Simulation summary

LAK gives orthorhombic SnClI (Pnma) (+1% uniaxial strain along [010], other dimensions held) a calculated minimum vertical band gap of 2.909 eV. DFT-HSE06 predicts that cubic cobalt phosphoselenide (P213) has a cell volume per atom of 14.3 A^3/atom. RPA@PBEsol gives Ni3Sb (I4/mmm) (remark: doubtful: it includes the strain energy of another functional's geometry) an E_f of -0.15 eV atom⁻¹. Experimentally, Ni3Sb (δ, Pmmn) has a formation enthalpy of -75.3 kJ/mol. MS2 predicts that Cu3AgIn5 (I-4m2) has a density of states within about 0.2 eV of the Fermi energy of 0.295 states/eV per atom. M06-SX gives Cd3Zn3SSe5 (P3m1) a cell volume per atom of 25.0 A^3/atom. DFT-r2SCAN gives FeSi (Pm-3m) (+0.5% biaxial strain in the (111) plane) a strain energy Es of 0.646 meV atom⁻¹ and an avg. in-plane stress (+ = tension) of 1.963 GPa. DFT-r2SCAN gives Y2WMoSi2C (Cm) (+1% uniaxial strain along [001]) an a-axis length of 11.12 Å, a unit-cell parameter b of 3.811 Å, a c-axis length of 7.203 Å, a crystallographic density Dx of 7.065 g/cm^3, a nearest-neighbor distance averaged over all atoms of 2.304 Å and a smallest first-neighbour distance of carbon of 1.996 Å. DFT-PBEsol gives WZ aluminum arsenide (remark: without LO-TO splitting) an ω_max(Γ) of 357 cm^-1. In experiments on AlAs (zinc blende, F-43m), the highest zone-centre phonon is 363 cm⁻¹ (Raman). DFT-HSE06 gives tetragonal Hg2GeTe4 (I-42m) an onset of the high-absorption region (α ≥ 10/μm) of 1.966 eV, a spectral reflectance at 589 nm of 35.33 %, a real refractive index (589 nm) of 3.785, a k (589 nm) of 0.719, a real refractive index (193 nm) of 1.623 and a k (193 nm) of 1.824. DFT-PBEsol gives hexagonal CoAlCu10 (P-62m) a density of states within about 0.4 eV of the Fermi energy of 0.572 states/eV per atom, a spin polarization around the Fermi energy of -37.60 % and a largest on-site spin moment of 1.242 Bohr magnetons. DFT-r2SCAN predicts that tetragonal Zn2Ag5Cd (I4/mmm) has a cell volume per atom of 16.9 A^3/atom. LAK predicts that tetragonal InNi4La2Si3 (P-4m2) (remark: doubtful: it includes the strain energy of another functional's geometry) has an E_f of -0.55 eV atom⁻¹. DFT-HSE06 predicts that Rh4NiFe5 (P3m1) has a density of states within about 0.2 eV of the Fermi energy of 0.504 states/eV per atom, a spin polarization around the Fermi energy of -33.36 % and a largest on-site spin moment of 3.453 Bohr magnetons. DFT-PBEsol predicts that tetragonal PtNb (P4/nmm) has a density of states within about 0.2 eV of the Fermi energy of 0.634 states/eV per atom, an average band velocity magnitude at EF of 4.524 10⁵ m/s, a shear modulus (VRH average) of 69.06 GPa, an aggregate Young's modulus Y (VRH) of 188.7 GPa, an elastic stiffness coefficient c11 of 283.6 GPa and an elastic stiffness coefficient c12 of 254.9 GPa. DFT-r2SCAN predicts that BaCa3S4 (Cmmm) has a bulk modulus of 56 GPa. PBEsol+SOC predicts that MnPtO4 (C2/m) has a calculated bandgap of 0.60 eV. MN15 gives trigonal Ga6N2P3As (P3m1) (+4.5% shear strain between [1-100] and [0001]) a calculated minimum vertical band gap of 1.316 eV. DFT-HSE06 predicts that tetragonal AuCuK2Br6 (I4/mmm) (remark: doubtful: the result may have an error that comes from the set-up or the analysis) has a spectral reflectance at 589 nm of 32.92 %. MS0 gives a 2D sheet of Sn3TiSe8 (+1.5% uniaxial strain in its plane, at right angles to a shortest lattice vector) an IP of 5.99 eV. DFT-r2SCAN predicts that orthorhombic Zr2LaKO6 (Amm2) has a harmonic mean of the directional hole effective masses of 1.423 m0. DFT-HSE06 gives a sheet of GeBiSbTe4 (+1.2% biaxial strain in its plane) (remark: doubtful) an IP of 5.55 eV. AM05 predicts that monoclinic RuKO3 (P21/m) has a magnetic moment of 0.18 Bohr magnetons per atom. WC gives Sc4TiTe3 (Pm-3m) (remark: doubtful) a largest on-site spin moment of 0.673 Bohr magnetons. DFT-HSE06 predicts that tetragonal CdKRbO2 (I4mm) (-3% biaxial strain in the (001) plane) has a calculated minimum vertical band gap of 2.985 eV, an optical transition energy (median) of 7.955 eV, a strain energy Es of 5.922 meV atom⁻¹ and an avg. in-plane stress (+ = tension) of -1.286 GPa. PET-OMat-S (machine-learned potential) predicts that RbCrSe2O8 (P-3) has a cell volume per atom of 16.4 A^3/atom. DFT-PBEsol predicts that orthorhombic IrGd5LaSe2 (Amm2) has a crystallographic density Dx of 9.611 g/cm^3, a nearest-neighbor distance averaged over all atoms of 2.956 Å, an a-axis length of 3.859 Å, a unit-cell parameter b of 14.26 Å, a c-axis length of 8.009 Å and a mean first-shell distance at the Gd site of 3.007 Å. AM05 gives orthorhombic In2GeS (Fdd2) (remark: doubtful: the gap is so narrow that the bands may be crossed or inverted) a calculated bandgap of 0.03 eV. rVV10 predicts that triclinic C4H6N4O3S2 (P-1) (at 6 GPa) (remark: doubtful) has a harmonic mean of the directional hole effective masses of 3.987 m0. r2SCAN-L predicts that orthorhombic Cu2Ni (Cmcm) has an E_f of 0.03 eV atom⁻¹. HSE06+D3(BJ) gives B3N2P (Fmm2) (at 3 GPa) a calculated bandgap of 0.84 eV. DFT-r2SCAN gives rhombohedral MoCs3O3H3 (R3) (+2% uniaxial strain along [1-100], other dimensions held) a calculated minimum vertical band gap of 3.288 eV. PET-OMat-S (machine-learned potential) predicts that monoclinic Bi5InHg2 (Cm) (remark: doubtful: it relaxed to a cell whose proportions differ from the given one's by over 8%) has a cell volume per atom of 31.8 A^3/atom.